Simulation summary

[MACE-MPA-0 (machine-learned potential)] orthorhombic Ga2InAs3 in Imm2, orthorhombic, under biaxial strain of +0.5% in the (010) plane: average volume per atom = 25.8 A^3/atom
[DFT (r2SCAN)] InN in F-43m: average volume per atom = 15.6 A^3/atom; vs experiment: InN (P63mc): volume 15.39 Å³/atom (diffraction)
[PET-OMat-S (machine-learned potential)] Sr2HfSnSe6 in C2/m, at 1.5 GPa: average volume per atom = 27.6 A^3/atom
[PBE+D3] orthorhombic magnesium metasilicate in Imm2, orthorhombic, Imm2 starting structure: average volume per atom = 8.8 A^3/atom; vs experiment: MgSiO3 (Pbca): volume 10.39 Å³/atom (diffraction)
[r2SCAN+rVV10] rhombohedral ordered MgSn0.5Si0.25Ge0.25O3 in R3, rhombohedral: average volume per atom = 10.0 A^3/atom
[DFT (PBE)] monoclinic ordered CoGe0.5Si0.5 in P21, monoclinic, uniaxial strain ∥ [010]: +0.5%: average volume per atom = 11.7 A^3/atom
[WC] 2H-CuScO2 in P63/mmc: average volume per atom = 12.6 A^3/atom; vs experiment: volume 12.79 Å³/atom (300 K, diffraction)
[rigid-ion Morse (force field)] tetragonal ordered Mg0.2Zn0.8O in I-4m2, tetragonal, under an applied pressure of 5 GPa: average volume per atom = 11.4 A^3/atom
[DFT (PBE)] rhombohedral V2Sm3Se6S2 in R-3c, rhombohedral: average volume per atom = 24.6 A^3/atom
[GFN1-xTB (tight binding)] orthorhombic ordered AlP0.5As0.5 in Pmn21, orthorhombic: average volume per atom = 21.4 A^3/atom
[SevenNet-0+D3(BJ) (machine-learned potential)] trigonal ordered InTe0.25Se0.5S0.25 in P3m1, trigonal: average volume per atom = 30.0 A^3/atom
[PET-OMat-S (machine-learned potential)] tetragonal BiRu4P in P4mm, tetragonal: average volume per atom = 16.3 A^3/atom